Simulation summary

GGA-PBEsol run on Al₄AsSb₃ (No. 8), (010) facet, d_slab = 8.6 Å finished: electron affinity (EA) = 4.27 eV
GGA-PBEsol run on HfZrO₄ (HZO) (No. 14), (001) facet, d_slab = 5.4 Å finished: electron affinity (EA) = 3.18 eV
PBEsol+SOC run on 3C-gallium phosphide, (110) facet, d_slab = 15.6 Å finished: electron affinity (EA) = 4.25 eV [measured: electron affinity 3.74 eV ((110) face, photoemission ionisation energy less the band gap)]
GGA-PBEsol run on ordoñezite (zinc antimonate), (100) facet, d_slab = 7.0 Å finished: electron affinity (EA) = 6.49 eV